formula, symmetry, system, method, remark, result, expt.
NiCl2, -, "sheet, -1.2% biaxial strain in its plane", PET-OMat-S (machine-learned potential), -, lowest zone-center optical phonon frequency (negative if imaginary) 160.7 cm^-1, -
R8 Si, R-3, -, DFT-PBE, -, V/N 18.2 Å^3/atom, "Si (Fd-3m): volume 20.02 Å³/atom (298 K, diffraction)"
monoclinic BaCaSb4, Pm, "-3% (100) biaxial strain, out-of-plane dimension fixed", PW91, "doubtful: the k-mesh, or the interpolation on it, may be too coarse", mean density of states in a window of roughly ±0.2 eV centred on EF 0.270 states/eV per atom, -
orthorhombic Ti2CSi, Pmmn, P = 12 GPa, DFT-PBE, -, mean density of states in a window of roughly ±0.2 eV centred on EF 0.358 states/eV per atom, -
rhombohedral K2WBr3I3, R3m, -, DFT-PBEsol, -, calculated density 4.750 g/cm^3; ⟨dNN⟩ 2.839 Å; lattice constant a 7.645 Å; length of lattice vector c 18.29 Å; average distance from the W site to its 6 nearest neighbors 2.615 Å, -
monoclinic Cd7HgTe8, Cm, -, Stillinger-Weber (force field), -, GH 19.20 GPa; Hill Young's modulus EH 50.08 GPa, -
tetragonal LiLaSb2O7, I-4m2, (001) in-plane biaxial strain of -3%, PET-OMat-S+D3(BJ) (machine-learned potential), -, E(ε) − E(0) 11.80 meV/atom; half-trace of the in-plane stress tensor (compression negative) -4.349 GPa, -
trigonal GaBiI, P-3m1, -, PBE+D3(BJ), doubtful, mean density of states in a window of roughly ±0.2 eV centred on EF 0.395 states/eV per atom, -
trigonal BaAlSiH, P3m1, "+1% (0001) biaxial strain, out-of-plane dimension fixed", DFT (LDA), -, hole conductivity effective mass (directional harmonic mean) 0.546 mₑ; E(ε) − E(0) 2.177 meV/atom; half-trace of the in-plane stress tensor (compression negative) 1.693 GPa, -
hexagonal CeCuSn, P6_3mc, at the lattice parameters of CeAgSn, DFT-PBEsol, -, ⟨dNN⟩ 2.901 Å; average distance from the Cu site to its 7 nearest neighbors 2.951 Å, -
Au3In, Pm-3m, -, DFT-PBEsol, -, mean density of states in a window of roughly ±0.2 eV centred on EF 0.314 states/eV per atom; mean Fermi velocity ⟨vF⟩ 11.61 10⁵ m/s, -
HfMoN2, C2/m, -, SevenNet-l3i5 (machine-learned potential), without LO-TO splitting, highest Γ-point phonon frequency 539 cm^-1, -
rhombohedral Bi4S3Te3, R3m, (001) in-plane biaxial strain of +4.5%, PBE+D3(BJ), -, lattice strain perpendicular to the (001) planes -5.326 %, -
Sn2NBr, -, two-dimensional crystal, DFT (r2SCAN), -, hole conductivity effective mass (directional harmonic mean) 0.684 mₑ, -
orthorhombic Pd2GeIn, C222, -, PET-MAD-S 1.6 (machine-learned potential), -, V/N 17.3 Å^3/atom, -
cubic Mg3Cu3P4, P-43m, -, PBEsol+D3, -, mean density of states in a window of roughly ±0.2 eV centred on EF 0.528 states/eV per atom, -
orthorhombic PdNi2, Immm, (110)-layered antiferromagnetic order, DFT-PBEsol, -, total magnetic moment per atom 0.00 μB per atom, -
monoclinic Mg2SO4, P2/c, -, DFT-PBEsol, doubtful: it includes the strain energy of another functional's geometry, E_form -1.60 eV per atom, -
CaF2-type CoSi2, -, uniaxial [111] strain of +1%, PET-OMat-S (machine-learned potential), without LO-TO splitting, highest Γ-point phonon frequency 342 cm^-1, -
orthorhombic WMoCSi, Pmm2, (100) in-plane biaxial strain of +0.5%, DFT-PBE, -, mean density of states in a window of roughly ±0.2 eV centred on EF 0.487 states/eV per atom; mean Fermi velocity ⟨vF⟩ 3.726 10⁵ m/s; E(ε) − E(0) 0.375 meV/atom; half-trace of the in-plane stress tensor (compression negative) 1.357 GPa, -
cubic Ba2SnRuO6, Fm-3m, -, DFT-PBEsol, -, bulk modulus K 156 GPa, -
marcasite-type FeP2, Pnnm, (001) in-plane biaxial strain of +3%, DFT-PBEsol, doubtful: the gap is so narrow that the bands may be inverted, electron band mass 0.98 mₑ, -
orthorhombic ZrMoO6, Pmm2, (100) in-plane biaxial strain of -3%, DFT-PBEsol, -, maximum distance from Mo to its first-shell neighbors 1.948 Å; lattice strain perpendicular to the (100) planes 0.456 %, -
orthorhombic Li7Sn2, Cmmm, uniaxial [010] strain of +0.5%, rev-vdW-DF2, -, mean density of states in a window of roughly ±0.4 eV centred on EF 0.179 states/eV per atom; E(ε) − E(0) 0.058 meV/atom; uniaxial stress σ (positive in tension) 0.284 GPa, -
monoclinic NbVO5, Cm, (001) in-plane biaxial strain of -3.6%, DFT-PBEsol, -, electron band mass 1.68 mₑ, -
antiperovskite CdCNi3, -, -, DFT (LDA), -, V/N 10.8 Å^3/atom, -
orthorhombic HfTi2NbN4, Pmm2, P = 6 GPa, DFT-PBEsol, -, V/N 10.0 Å^3/atom, -
orthorhombic Hf5Zr5Pt6, Amm2, (001) in-plane biaxial strain of +1%, DFT (r2SCAN), -, lattice constant a 5.387 Å; unit-cell edge length b 14.39 Å; length of lattice vector c 8.125 Å; calculated density 13.28 g/cm^3; ⟨dNN⟩ 2.770 Å; minimum distance from Zr to its nearest neighbors 2.692 Å, -
Sc2BAl3N6, Cm, -, DFT-PBEsol, -, V/N 11.2 Å^3/atom, -
CrSBr, -, two-dimensional crystal, DFT (r2SCAN), -, total magnetic moment per atom 1.00 μB per atom, -
tetragonal Ca5Cl2Br8, P4/n, -, PET-OMAD-S (machine-learned potential), -, GH 16.06 GPa; Hill Young's modulus EH 41.34 GPa; stiffness matrix element C11 61.81 GPa; stiffness matrix element C12 24.08 GPa; stiffness matrix element C13 18.38 GPa; stiffness matrix element C33 49.02 GPa, -
LiCaAlF6, P-31c, +1.5% biaxial strain in the (0001) plane, HSE06@PBE, -, theoretical band gap 10.04 eV, "unstrained LiCaAlF6 (P-31c): band gap 12.65 eV (single crystal, synchrotron VUV reflection and luminescence excitation spectra)"